formula & symmetry & case & functional & remark & result & lab value \\
\hline
La2NiAl4Ge2 & I4/mmm & +2.4% biaxial strain in the (100) plane & r2SCAN & - & density of states within about 0.2 eV of the Fermi energy 0.508 states/eV per atom; energy relative to the unstrained structure 11.90 meV/atom; average of the two in-plane principal stresses (tension taken as positive) 3.772 GPa & - \\
Ba4SbTe2I & I4/mmm & - & LAK & doubtful & me* 0.38 mₑ & - \\
carbon dioxide & Pbcn & at 3 GPa & r²SCAN+rVV10 & - & mean atomic volume 11 A^3/atom & CO2 (Pa-3) at ambient pressure: volume = 14.82 Å³/atom (150 K, diffraction) \\
Pd2NiIn & P4/mmm & on the lattice of Pd2AuIn & PBEsol & - & longitudinal wave velocity of the polycrystalline aggregate 3.918 km s⁻¹; transverse acoustic velocity vT in polycrystalline form 2.018 km s⁻¹; Debye temperature (elastic) 265.7 K & - \\
SrGeSb2O8 & C2/m & - & r2SCAN & - & Hill shear modulus 35.59 GPa; VRH Young's modulus 88.44 GPa; Poisson's ratio (Voigt–Reuss–Hill average) 0.242; longitudinal wave velocity of the polycrystalline aggregate 4.506 km s⁻¹; transverse acoustic velocity vT in polycrystalline form 2.627 km s⁻¹ & - \\
Ti2VSi2 & P4/mbm & - & WC & doubtful: it includes the strain energy of another functional's geometry & formation energy per atom -0.7 eV atom⁻¹ & - \\
GaAl2Te3 & C2/m & - & r²SCANh & - & calculated lowest direct band-gap energy E_dir 2.289 eV & - \\
Rb2ScAlF4Cl4 & I4/mmm & - & PET-MAD-S 1.6 (machine-learned potential) & - & formation energy per atom -3.1 eV atom⁻¹ & - \\